compound  space group  case  functional  remark  result  expt.
ordered W$_{0.5}$Mo$_{0.5}$Te$_{2}$  Cm  temperature: 600, bands: hse06, carriers: holes, doping: 19  AMSET without the carriers' screening of phonons (r2SCAN's bands fitted to HSE06's, with spin-orbit coupling)  -  AMSET thermopower at 600 K for 10¹⁹ cm⁻³ hole doping 394 μV K⁻¹; AMSET power factor S²σ at optimal hole doping at 600 K 24.1 μW/(cm K²); (S²σ)_max for hole doping along the highest-PF axis (AMSET, T = 600 K) 39.1 μW/(cm K²); AMSET p-type PF_best/PF_worst at 600 K and the optimal doping for the best axis 38.6; maximum p-type thermoelectric figure of merit at 600 K (assumed κ$_{L}$) 1.14  -
AsCsPb  P6$_{3}$mc  -  hybrid DFT (HSE06)  -  computed direct gap E$_{g}$^dir 0.89 eV  -
BaAg4Cd  Cmmm  (130) surface  DFT (PBEsol)  -  work function 3.55 eV  -
O$_{18}$TeW$_{5}$  P$\bar{3}$  -  r2SCAN+U  -  bulk modulus B 65 GPa  -
Cu$_{2}$GaInO$_{4}$  P$\bar{3}$m1  (10$\bar{1}$0) surface  r2SCAN+rVV10  -  IP 5.02 eV  -
AgMg2InS4  Cmmm  -  hybrid DFT (HSE06)  -  computed band gap 0.73 eV  -
La4Ge3  I-43d  (100) surface  DFT (r2SCAN)  -  surface energy per unit area 1.01 J/m^2  -
Ge$_{10}$Pb$_{3}$S$_{3}$Te$_{10}$  R3  temperature: 300, bands: hse06, carriers: holes, doping: 19  strained cells' levels (r2SCAN, without spin-orbit coupling)  -  valence-band deformation potential 3.1 eV  -
Nb$_{6}$O$_{11}$V$_{4}$  P$\bar{3}$m1  -  r2SCAN+U  -  crystal density 6.54 g/cm³; E$_{compound}$ − E$_{competing}$ phases 53 meV per atom; DOS(E$_{F}$) 0.05 per eV per atom  -
CuOPt$_{2}$Ti$_{3}$  Fd$\bar{3}$m  -  DFT (r2SCAN)  -  computed band gap 0.00 eV  -
O$_{5}$Sc$_{2}$Ti  Cmc2$_{1}$  -  DFT (r2SCAN)  -  maximum electromechanical coupling coefficient k_t² 0.0 %; highest longitudinal piezoelectric charge constant 0.8 pC/N; maximum longitudinal piezoelectric constant e$_{33}$ 0.13 C/m²; largest thin-film transverse piezoelectric coefficient e31,f 0.22 C/m²; maximum longitudinal piezoelectric voltage coefficient 5.5 mV m/N; maximum energy harvesting figure of merit e$_{31}$,f²/ε 0.3 GPa  -
ClISn  Pnma  carriers: electrons  hybrid DFT (HSE06)  -  smallest vertical energy difference, up to 5 eV, between the electron band and the next band near the conduction band edge in HSE06 0.00 eV; limited electron density-of-states effective mass (HSE06) 1.32 m0  -
In$_{2}$SiTe  I$\bar{4}$2d  -  DFT (r2SCAN)  -  magnetic moment 0.00 Bohr magnetons per atom  -
Be$_{2}$CrTe$_{3}$  P4$_{2}$/mmc  -  DFT (r2SCAN)  -  enthalpy of formation -0.37 eV per atom  -
AuGa$_{2}$NaS$_{4}$  Cm  -  r2SCANh  -  computed direct gap E$_{g}$^dir 3.31 eV; computed band gap with SOC 3.25 eV; crystal density 4.39 g/cm³; E$_{compound}$ − E$_{competing}$ phases 54 meV per atom  -
Al$_{4}$B$_{2}$Mo$_{2}$Ru  Pmmn  -  DFT (r2SCAN)  -  bulk modulus B 208 GPa  -
V2CrMnSi  R3m  (01-15) surface  DFT (r2SCAN)  may be polar  surface energy per unit area 2.28 J/m^2  -
rhombohedral YOF  R-3m  -  DFT (r2SCAN)  -  computed band gap 5.49 eV  band gap 7.2 eV (powder)
H$_{3}$InO$_{4}$Sr$_{2}$  R3m  gap: G0W0  the Bethe-Salpeter equation (on r2SCAN's bands, from G0W0's gap)  -  computed optical gap (first bright exciton, based on the G₀W₀ band gap) 2.59 eV  -
Ga$_{5}$La$_{3}$O$_{12}$  Ia$\bar{3}$d  -  r2SCANh  -  mean atomic volume 12.6 Å³/atom  -
Al$_{3}$Fe$_{3}$Mn$_{2}$  C2/m  -  phonons alone in PBEsol, with the spins held in order, at 300 K  -  electron-phonon resistivity ρ$_{e}$-ph at T = 300 K 58.42 uOhm cm; phonon-limited electron mean free path at 300 K 3.5 nm  -
CuO$_{2}$Pt  Pmna  -  Meep, on r2SCAN+U with the gap of HSE06  -  WGP ER (λ = 248 nm) 24.7 dB; wire-grid polarizer transmittance at 248 nm 45 %  -
PtSSi  P2$_{1}$3  (201) surface  r2SCAN+D4  may be polar  surface energy per unit area 1.71 J/m^2  -
Ca$_{2}$MgN$_{2}$  P2$_{1}$/c  -  hybrid DFT (HSE06)  -  computed direct gap E$_{g}$^dir 2.42 eV  -